With LDA, we obtain for Sr2TiTaO6 [P4/mmm] an average volume per atom of 12.1 Å³ per atom.

Calculations on monoclinic indium digermanate (under 5 GPa) with LDA yield a calculated electronic band gap of 1.93 eV. When In2Ge2O7 (C2/m) at ambient pressure is measured, the band gap is 4.43 eV.

Calculations on LiCuO [I4/mmm] with SevenNet-l3i5 (machine-learned potential) yield an energy difference ΔE with respect to the Cmme phase of -147.3 meV atom⁻¹.

Calculations on Li2NbTaO6 [R3] with HSE06@PBE yield a calculated smallest direct gap of 6.071 eV.

Calculations on SnSi₅ [Imm2] (under 0.5 GPa) with revTPSS (remark: doubtful: the gap is so narrow that the bands may be inverted) yield an electron effective mass of 0.26 m0.

With PBEsol, we obtain for AlBN₂ [R3m] ((0001) plane strained biaxially by -2%) an a-axis lattice constant of 2.790 Å, a lattice constant c of 14.10 Å, a theoretical density of 3.450 g/cm^3, a mean nearest-neighbor separation of 1.630 Å, a shortest bond length from B to its first coordination sphere of 1.519 Å and a longest B–X distance (X = first-shell neighbor) of 1.519 Å.

With PBEsol, we obtain for VCoSi [F4̄3m] ((001) plane strained biaxially by -2%) (remark: doubtful) a mean electronic dielectric constant ε_∞ of 28.08 and a long-wavelength refractive index n_∞ averaged over polarisation directions of 5.299.

With WC, we obtain for CaMg₂PBi [P3m1] ((112̄0) plane strained biaxially by +1.2%) (remark: doubtful) an electron effective mass of 0.12 m0.

Calculations on In₅Sn [R32] ((0001) plane strained biaxially by -2%) with r2SCAN+rVV10+SOC yield a calculated electronic band gap of 0.00 eV.

With PBE+D3, we obtain for Sb₂Se₂Te [R3̄m] ((0001) plane strained biaxially by +2%) a lowest optical phonon frequency at Γ (imaginary shown as negative) of 54.19 cm⁻¹.

Calculations on ScYAlN₃ [P3m1] (in the ScInAlN₃ lattice) with LDA yield a calculated electronic band gap of 0.00 eV.

Calculations on ordered Mg₀.₂₅Zn₀.₇₅O [P3m1] (-3% uniaxial deformation along [0001]) with PBEsol yield a strain-induced change in total energy of 4.107 meV atom⁻¹ and a longitudinal stress in uniaxial tension (+) or compression (−) of -3.295 GPa.

Calculations on a 2D sheet of MnI₂ (manganous iodide) (in the MgI₂ lattice) with PBE yield a highest spin magnetic moment among all atomic sites of 4.659 μ_B.

With PBEsol, we obtain for Ba2SrTi3O9 [Cmmm] (at 20 GPa) an average volume per atom of 11.3 Å³ per atom.

Calculations on Y₂O₃ (yttrium sesquioxide) [Pbcn] (in the In₂O₃ lattice) with HSE06@PBE yield a calculated electronic band gap of 6.32 eV. Experimentally, unstrained Y2O3 (Ia-3) has a band gap of 5.6 eV (approximate).

Calculations on Ca₂ZrTiO₆ [Amm2] with rSCAN yield an electron effective mass of 0.86 m0.

With PBEsol, we obtain for MnCo7 [P4/mmm] an a-axis lattice constant of 3.467 Å, a lattice constant c of 6.930 Å, a theoretical density of 9.320 g/cm^3, a mean nearest-neighbor separation of 2.450 Å, a shortest bond length from Co to its first coordination sphere of 2.449 Å and a longest Co–X distance (X = first-shell neighbor) of 2.452 Å.

Calculations on Sb₂Ga₂N₃As [Cm] with PET-OMAD-S (machine-learned potential) yield a lowest optical phonon frequency at Γ (imaginary shown as negative) of 60.79 cm⁻¹.

Calculations on B2 LiMg [Pm-3m] (at 3 GPa) with revPBE (remark: without LO-TO splitting) yield a top zone-centre optical mode of 351 cm⁻¹.

Calculations on Zr₂TaNbN₄ [P6̄m2] with PBEsol yield a calculated electronic band gap of 0.00 eV.

Calculations on ordered Na₀.₈Li₀.₂Br [I4/mmm] (-1% uniaxial deformation along [001]) with r2SCAN yield a calculated electronic band gap of 5.02 eV.

Calculations on RuB₂ (ruthenium diboride) [Pmmn] (-0.8% uniaxial deformation along [100]) with PBEsol yield an a-axis lattice constant of 2.827 Å, a b of 4.638 Å, a lattice constant c of 4.027 Å, a theoretical density of 7.716 g/cm^3, a mean nearest-neighbor separation of 1.925 Å and a shortest bond length from B to its first coordination sphere of 1.810 Å. When RuB2 (orthorhombic, Pmmn) is measured, a = 4.646, b = 2.866, c = 4.046 Å (powder XRD, on the paper's own axes). When unstrained RuB2 (Pmmn) is measured, the density is 7.567 g/cm³ (X-ray).

Calculations on C [Fd-3m] with non-SCC DFTB (tight binding) yield a polycrystalline longitudinal sound velocity of 18.61 km s⁻¹, a polycrystalline shear wave velocity of 12.49 km s⁻¹ and a Debye temperature derived from elastic moduli of 2277 K. As measured, C (Fd-3m) has a longitudinal speed of sound of 18 km/s (diamond, 293 K), a transverse speed of sound of 12.31 km/s (cubic, 298 K, quasi-isotropic) and a Debye temperature of 1860 K (diamond).

Calculations on In₃Sb₂As [P3m1] (+1.5% shear, axes [0001] and [112̄0]) with RPBE yield a strain-induced change in total energy of 0.454 meV atom⁻¹ and a tangential stress of 0.269 GPa.